With HSE06@PBE, we obtain for Mg2SnGeO6 (Cm) (-1.5% biaxial strain in the (100) plane) a calculated E_g^dir of 2.253 eV.
Calculations on Bi2CoAlO6 (P4/mmm) with DFT-PBE yield a volume of 10.9 A^3/atom.
Calculations on trigonal NbMoS4 (niobium molybdenum sulfide) (P-3m1) (-1.6% biaxial strain in the (0001) plane) with PBE+D3(BJ) (remark: doubtful: the average over energy may be far from the value at the Fermi level itself, and can even change the other way) yield an average DOS within approximately ±0.4 eV of the Fermi level of 0.349 states/eV per atom.
Calculations on NiMoP2 (P63/mmc) (+1.2% uniaxial strain along [0001]) with MACE-MPA-0 (machine-learned potential) (remark: without LO-TO splitting) yield a highest optical phonon frequency at Γ of 291 cm^-1.
Calculations on C15 MgCu2 with rVV10 (remark: without LO-TO splitting) yield a highest optical phonon frequency at Γ of 298 cm^-1.
Calculations on orthorhombic TiCoIrAl intermetallic (Pmmm) with DFT-PBE yield a heat of formation of -0.70 eV per atom.
Calculations on SD-Li2PNO2 (+1% biaxial strain in the (010) plane) with DFT-PBEsol (remark: doubtful) yield a hole effective mass (harmonic mean over directions) of 5.139 m0.
With GFN1-xTB (tight binding), we obtain for orthorhombic TaW2MoSe8 (tantalum tungsten molybdenum selenide) (Pmm2) (-1% biaxial strain in the (010) plane) an average DOS within approximately ±0.4 eV of the Fermi level of 0.294 states/eV per atom, a ΔE vs. the undeformed cell of 2.236 meV per atom and a mean in-plane stress (negative in compression) of -1.925 GPa.
With rev-vdW-DF2, we obtain for trigonal PtSnWSe6 (platinum tin tungsten selenide) (P3m1) a volume of 22.9 A^3/atom.
Calculations on cubic TiSiO4 (F-43m) with DFT-r2SCAN (remark: doubtful: it includes the strain energy of another functional's geometry) yield a heat of formation of -3.03 eV per atom.
Calculations on a sheet of MgSnS2 (+2% uniaxial strain along a shortest lattice vector) with DFT-PBE (remark: doubtful) yield an E_vac − E_CBM of 4.68 eV.
With DFT-PBEsol, we obtain for orthorhombic KAlZr2O6 (potassium aluminum zirconium oxide) (Amm2) a volume of 18.0 A^3/atom.
With DFT-PBE, we obtain for NbRu (P4/mmm) a unit-cell parameter a of 3.054 Å, a lattice parameter c of 3.414 Å, a density of 10.12 g cm⁻³, an average nearest-neighbour interatomic distance of 2.752 Å, a shortest Ru nearest-neighbour distance of 2.752 Å and a maximum first-shell bond length around ruthenium of 3.414 Å. Experimentally, it has a = 3.106 Å (β' martensite, tetragonal, intermediate-temperature phase).
Calculations on orthorhombic CdHg2Te3 (cadmium mercury telluride) (Imm2) with DFT-PBE (remark: doubtful: it includes the strain energy of another functional's geometry) yield a heat of formation of -0.27 eV per atom.
With DFT-r2SCAN, we obtain for PtSb2 (P-3m1) a heat of formation of -0.36 eV per atom. As measured, PtSb2 (Pa-3) has a formation enthalpy of -159.6 kJ/mol, or -0.5514 eV/atom (powder, high-temperature direct synthesis calorimetry).
With DFT-r2SCAN, we obtain for cubic Li2RhAl intermetallic (F-43m) (+2.4% uniaxial strain along [110]) an average DOS within approximately ±0.2 eV of the Fermi level of 0.317 states/eV per atom, an average v_F of 8.106 10⁵ m/s, a ΔE vs. the undeformed cell of 2.920 meV per atom and an applied uniaxial stress (σ > 0 for tension) of 2.997 GPa.
Calculations on C40 MoSi2 with BLYP yield a heat of formation of -0.10 eV per atom. Experimentally, MoSi2 (tetragonal, I4/mmm) has a formation enthalpy of -131.9 kJ/mol.
Calculations on GeSiC2 (P3m1) (+3.6% biaxial strain in the (11-20) plane) with GFN1-xTB (tight binding) yield a ΔE vs. the undeformed cell of 37.55 meV per atom and a mean in-plane stress (negative in compression) of 13.43 GPa.
With DFT-PBE, we obtain for CoB (Pnma) (+2.4% uniaxial strain along [010]) a volume of 7.8 A^3/atom. Experiment gives unstrained CoB (Pnma) a volume of 7.86 Å³/atom (diffraction).
With DFT-HSE06, we obtain for orthorhombic VNF (Cmmm) (remark: not the ground state) a net spin moment of 0.33 μB per atom.
With DFT-HSE06, we obtain for monoclinic La4PdNiO8 (lanthanum palladium nickel oxide) (C2/m) (at 1.5 GPa) (remark: not the ground state) a maximum local spin moment of 1.660 μB.
With PET-MAD-S 1.6+D3(BJ) (machine-learned potential), we obtain for Cu3PS4 (Pmn21) a volume of 16.8 A^3/atom. In experiments on Cu3PS4 (Pmn21), the volume is 17.52 Å³/atom (diffraction).
With LAK, we obtain for orthorhombic In5P4As (Imm2) a calculated E_gap of 1.11 eV.
Calculations on Pd3As (I-4) (+2% biaxial strain in the (001) plane) with DFT-r2SCAN yield an average DOS within approximately ±0.4 eV of the Fermi level of 0.418 states/eV per atom, a ΔE vs. the undeformed cell of 4.136 meV per atom and a mean in-plane stress (negative in compression) of 2.220 GPa.
With DFT-PBE, we obtain for orthorhombic SnCd2F6 (tin cadmium fluoride) (Cmmm) a heat of formation of -2.19 eV per atom.
Calculations on Rb3ScCl6 (Fm-3m) with SCAN yield a calculated E_gap of 4.67 eV.
With r2SCANh, we obtain for monoclinic Sc2TaNbO8 (scandium tantalum niobium oxide) (P2) (-0.75% uniaxial strain along [001]) a calculated E_gap of 5.07 eV.
Calculations on rhombohedral HfSiC2 (R3m) with PET-MAD-S 1.6 (machine-learned potential) yield a modulus of rigidity (Hill average) of 62.60 GPa, a Young's modulus (Voigt–Reuss–Hill average) of 165.9 GPa, a C11 of 277.7 GPa, a C12 of 84.12 GPa, a C13 of 92.21 GPa and a C33 of 334.8 GPa.
With DFT (LDA), we obtain for a freestanding sheet of Bi2Se2Te (-0.8% biaxial strain in its plane) an ionization potential (IP) of 6.03 eV.
Calculations on monoclinic Cs3Bi2 intermetallic (C2/c) with DFT-PBE yield an average DOS within approximately ±0.2 eV of the Fermi level of 1.235 states/eV per atom.
With PET-MAD-S 1.6 (machine-learned potential), we obtain for B2 AlPd (Pm-3m) a modulus of rigidity (Hill average) of 55.16 GPa, a Young's modulus (Voigt–Reuss–Hill average) of 147.3 GPa, a C11 of 181.2 GPa, a C12 of 132.5 GPa, a C44 of 94.47 GPa and an isotropic Poisson ratio (VRH) of 0.335.
Calculations on CrSbCo2O6 (Cmcm) with DFT-r2SCAN yield a net spin moment of 0.50 μB per atom.